Calculated properties

1. β-lanthanum(110), 10.9 Å slab: DFT (PBEsol) calculated bandgap energy 0.0 eV [experiment: bulk La (Fm-3m): band gap = 0 eV (a metal, no gap)]
2. CoAl in R-3m: DFT (r2SCAN) average volume per atom 11 A^3/atom
3. SrCa2F6(100) in I4/mmm, 7.8 Å slab: DFT (PBEsol) ionization potential 6.7 eV
4. zinc blende SiGe(110), 15.7 Å thick hydrogen-passivated film: PBE0@PBE CBM depth below vacuum 3.0 eV
5. YAuPb in F-43m: revPBE calculated bandgap energy 0.0 eV
6. Zn2C in Pnnm, Pt replacing Zn, 1 in every 16 substituted: DFT (PBEsol) a-axis lattice constant 4.769 Å, b lattice parameter 4.769 Å, lattice parameter c 3.255 Å, average distance from the dopant site to its 3 nearest neighbors 2.105 Å, change in average atomic volume 0.671 %
7. WC-type niobium nitride(11-20), 7.4 Å slab: DFT (LDA) (remark: doubtful: it includes the strain energy of another functional's geometry) surface energy σ 3.3 J/m^2
8. TaVWSi6(110) in I4mm, 6.8 Å slab: DFT (PBEsol) DOS within ~0.2 eV of EF 0.834 states/eV per atom
9. In5AsSb4 in I-4m2, (100) surface, 7.0 Å film: DFT (r2SCAN) ionization potential 4.8 eV
10. anatase titanium dioxide(110), 6.7 Å slab: DFT (PBEsol) CBM depth below vacuum 4.3 eV [experiment: TiO2 (anatase, I41/amd): electron affinity = 4.1 eV (conduction band minimum relative to vacuum)]
11. Al2InGa3N6 in C2/m: DFT (PBE) formation energy -0.2 eV/atom
12. Bi4SeS3Cl4 in Pm: PBE+D3(BJ) formation energy -0.8 eV/atom
13. 2H-CuGaO2 in P63/mmc, (11-20) surface, 4.5 Å film: DFT (PBE) surface energy σ 0.9 J/m^2
14. SrAl2Si2(11-20) in P-3m1, 6.3 Å slab: DFT (PBEsol) DOS within ~0.2 eV of EF 0.268 states/eV per atom
15. rock salt titanium nitride, O replacing N, 1 in every 16 substituted: DFT (LDA) (remark: doubtful: it includes the strain energy of another functional's geometry) energy of substitution -1.4 eV
16. rhombohedral cesium germanium chloride(11-20) in R3m, 7.7 Å slab: DFT (PBEsol) CBM depth below vacuum 2.7 eV
17. CaBiS2F, 2D form: DFT (r2SCAN) ionization potential 5.1 eV
18. YTiSi in P4/nmm, Al replacing Si, Al doping level: 12.5%: DFT (PBE) DOS within ~0.4 eV of EF 1.111 states/eV per atom
19. NiZnAs2Te2 in Pmn21: PET-OMat-S (machine-learned potential) (remark: doubtful: it relaxed to a cell whose proportions differ from the given one's by over 8%) average volume per atom 26 A^3/atom
20. MgO (magnesium oxide) in Fm-3m, (110)-oriented surface, 10.4 Å slab: DFT (PBEsol) (remark: doubtful: it includes the strain energy of another functional's geometry) surface energy σ 2.4 J/m^2 [experiment: MgO (Fm-3m): mean surface energy = 1.2 J/m² (298 K)]
21. MnWO4 in P2/c, (001) surface, 10.0 Å film: hybrid DFT (HSE06) largest on-site spin moment 4.525 μ_B
22. CsCl-type MgPd(110) in Pm-3m, 4.5 Å slab: DFT (PBEsol) surface energy σ 1.3 J/m^2
23. sylvite (potassium chloride), O replacing Cl, 1 in every 16 substituted: DFT (PBEsol) a-axis lattice constant 6.184 Å, average distance from the dopant site to its 6 nearest neighbors 2.941 Å, change in average atomic volume -1.857 %
24. Pb2SnTiO6 in P4mm, Y replacing Sn, 1 in every 4 substituted: optB88-vdW calculated largest gap near EF 2.089 eV, calculated energy gap between occupied and unoccupied states 0.000 eV
25. SnGe2SiO8 in P2, neutral O vacancy (site 3 of 4), 24-atom supercell, elemental reference states: DFT (LDA) ΔEf 4.0 eV
26. BaS in P63/mmc, (11-20) surface, 10.9 Å film: DFT (PBEsol) calculated direct band gap 1.688 eV [experiment: bulk BaS (phase not stated): smallest direct gap = 3.94 eV (2 K, at X)]
27. PtCu, thin film exposing the (11-20) face, ~10 Å slab cut parallel to the {110} planes of the cubic parent structure: DFT (PBE) a-axis lattice constant 4.603 Å, b lattice parameter 4.737 Å, mean nearest-neighbour distance 2.616 Å, thickness between the outermost atoms 8.023 Å
28. PbSO3 (lead sulfite) in P21/m, (010)-oriented surface, 8.0 Å slab: DFT (r2SCAN) surface energy σ 0.5 J/m^2
29. Ge5Si in Cm, neutral H interstitial, germanium-rich, 30 atoms/cell: DFT (PBE) ΔEf 1.4 eV
30. Sb2Se3 (antimony selenide) in Pnma, 2D form, 1 layer thick: PBE+D3(BJ) ionization potential 5.2 eV [experiment: Sb2Se3 (orthorhombic, Pbnm setting, Pnma): ionisation energy = 5.13 eV ((100) face, XPS valence band edge and secondary electron cut-off)]
31. HfSSe, 2D form: HSE06@PBE ionization potential 6.2 eV
32. SrMgSe2 in R-3m, Ag substituting for Sr, under -1.5% of biaxial strain in the (0001) plane ({111} on the underlying cubic axes), 1 in 7: PBEsol+D3 (remark: doubtful) net magnetic moment of the simulation cell (spin only) 0.036 μ_B, largest on-site spin moment 0.005 μ_B